First-principles data

crystal	space group	case	functional	remark	result	observed
EuNiIn2	Cmcm	-	r2SCAN meta-GGA	-	heat of formation -0.46 eV/atom	-
La3Mg4Ge4	Immm	(0 1 1) surface plane	r2SCAN meta-GGA	-	surface energy γ 0.82 J m⁻²	-
BaPd2Ga2	P21/c	-	r2SCAN meta-GGA	-	net magnetic moment μ 0.00 μ_B/atom	-
OsRhPt7Au	Pm	-	r2SCAN meta-GGA	-	heat of formation 0.07 eV/atom	-
ThSe	Fm-3m	(100) surface	DFT (PBE)	-	E_vac − EF 2.52 eV	-
TlSn2As2	R-3m	(10-14) surface plane	r²SCAN+rVV10	-	E_vac − EF 4.48 eV	-
KTl2InCl4	I4/mmm	-	r²SCAN+rVV10	-	computed VBM–CBM gap 1.63 eV	-
delafossite AuAlO2	R-3m	(01-15) surface plane	r2SCAN meta-GGA	-	surface energy γ 1.30 J m⁻²	-
CsPtGe3	I4mm	-	r²SCAN+rVV10	-	cell volume per atom 22.6 Å³ per atom	-
LiTlSO4	P63	-	r²SCAN+rVV10	-	net magnetic moment μ 0.00 μ_B/atom	-
CuGaSiSe4	I-4	-	r²SCAN+rVV10	-	net magnetic moment μ 0.00 μ_B/atom	-
Rb3K5Nb8N16	Pc	-	r2SCAN meta-GGA	-	computed VBM–CBM gap 2.48 eV	-
β-lithium beryllium silicate	-	-	an optimally tuned hybrid	-	computed VBM–CBM gap 10.09 eV	-
7 µm of 2H-SiC, doped to 2e15 cm⁻³	-	-	VASP (mBJ)	an upper limit	log10(J_tunnel) at VBR -20 A/cm²	-
10^18.6 cm⁻³ Li-doped CuAlS2 from growth at 450 °C, Cu share 0.5 and anion share 0.8	-	-	VASP (PBEsol with hybrid band edges)	-	log10 of the hole concentration in cm⁻³ 15.17; log₁₀ of the concentration of compensating charges in cm⁻³ 15.44; chemical potential excess over saturation -0.613 eV	-
Tb2MgNi2	P4/mbm	-	r2SCAN meta-GGA	-	cell volume per atom 20.0 Å³ per atom	-
monoclinic arsenic(III) telluride	-	-	r²SCAN+rVV10	-	cell volume per atom 29.3 Å³ per atom	volume 28.25 Å³/atom (diffraction)
TiN on a 1.8 nm/0.5 nm HfO2/SiO2 gate dielectric (3 O-plane N, 4 contact-plane W)	-	-	drift-diffusion with the PBEsol barrier (HSE06 oxide band edges)	-	threshold gate voltage 0.215 V; sheet carrier concentration in the channel 9.01 10¹²/cm²	-
NdRhGe3	I4mm	-	r2SCAN meta-GGA	-	cell volume per atom 19.4 Å³ per atom	-
BaSi	Pnma	(010) surface	DFT (PBE)	-	E_vac − EF 2.43 eV	-
BaAlO(BO3)	Pccn	-	r2SCAN meta-GGA	-	heat of formation -3.11 eV/atom	-
1% tensile-strained H–Ge2Si3–H with electron doping of 6×10¹² cm⁻²	-	-	VASP (PBE, rigid bands)	-	energy-gap Stark shift 146 meV; gate electrode voltage 1.10 V; capacitance equivalent thickness 1.85 nm	-
Mg3Ir4Ga8	Pm-3m	-	r2SCAN meta-GGA	-	heat of formation -0.39 eV/atom	-
Hf2Se	P-3m1	(0001) surface, another cut	r²SCAN+rVV10	-	surface energy γ 1.91 J m⁻²	-
Y2BrF5	P21/c	-	G0W0@r²SCAN	-	minimum direct G0W0 band gap (r2SCAN starting point) 7.82 eV; lowest direct bandgap relative to the fundamental bandgap (one-shot GW from r2SCAN) 0.00 eV	-
SrLa2O4	Fd-3m	-	r2SCAN meta-GGA	-	ρ 5.19 g/cm3; atomization energy per atom 6.41 eV/atom	-
CdTe with a ZnTe content of 20% and arsenic doping of 10^17.4 cm⁻³, for a growth temperature of 420 °C and an anion share of 0.2	-	-	our DFT code (r²SCAN)	in holes, at the solubility limit	log10 of the doping limit per cubic centimeter 18.98	-
ZnSO4	Cmcm	ion: H, by: interstitial, directions: 1	r²SCAN (on a learned potential's structures, which DFT didn't relax again where its forces were small, with any size correction from that potential's own relaxations)	-	H interstitial migration energy Em 0.18 eV	-
HeTi2Ni2Al10	I4/mmm	-	r2SCAN meta-GGA	-	ρ 3.71 g/cm3; atomization energy per atom 3.94 eV/atom; total DOS at the Fermi energy 0.436 per eV per atom	-
Na7O2Cl3	I4/mmm	-	HSE06 hybrid DFT	-	computed Eg^dir 2.72 eV	-
Li2EuS2	P-3m1	-	r2SCAN meta-GGA	-	ρ 3.87 g/cm3; formation energy with respect to competing phases 27 meV/atom; atomization energy per atom 4.11 eV/atom	-
GaN: GaN with 1 C, 1 Mg and 1 H added, and 1 Ga and 1 N removed, in charge state −1, structure ed9249	-	-	our DFT code (PBEsol)	-	energy change from the start -1.74 eV	-